At the PBEsol+D3(BJ) level, Bi<sub>5</sub>SbSe<sub>4</sub>Te<sub>5</sub> [P3m1, #156] (remark: doubtful: it includes the strain energy of another functional's geometry) shows a formation energy from the elements of -0.22 eV/atom. At the DFT-LDA level, SnCdSe<sub>2</sub> [P-6m2, #187] shows an electronic density of states near the Fermi level (within about 0.2 eV) of 0.105 states/eV per atom. According to PET-OMat-S (machine-learned potential), Al<sub>2</sub>CoTi [Fm-3m, #225] has a formation energy from the elements of -0.29 eV/atom. At the DFT-LDA level, a 2D form of Sn<sub>2</sub>HfS<sub>3</sub>Se<sub>3</sub> shows a directionally averaged hole effective mass (harmonic mean) of 0.208 m0. At the DFT (PBEsol) level, Co<sub>3</sub>Mn [Pm-3m, #221] (remark: doubtful) shows an electronic density of states near the Fermi level (within about 0.2 eV) of 1.886 states/eV per atom and an average Fermi velocity of 2.230 10⁵ m/s. At the DFT-LDA level, TiO<sub>2</sub> [P4<sub>2</sub>/nmc, #137] (pressurized to 7.5 GPa) shows a volume per atom of 9.0 Å³ per atom. As measured, TiO2 (P42/mnm) at ambient pressure has a volume of 10.38 Å³/atom (diffraction). According to DFT (PBEsol), Ni<sub>3</sub>Ag<sub>2</sub>SbO<sub>8</sub> [R-3m, #166] (pressurized to 8 GPa) has a cell parameter a of 5.849 Å, a lattice parameter c of 15.29 Å, a density of 7.054 g/cm³, a mean nearest-neighbor separation of 1.960 Å, a shortest center-to-vertex distance in the Ni coordination polyhedron of 1.872 Å and a longest Ni bond length in the first coordination shell of 1.991 Å. At the PET-OMAD-S (machine-learned potential) level, Hg<sub>3</sub>SeTe<sub>2</sub> [P3m1, #156] shows a volume per atom of 32.7 Å³ per atom.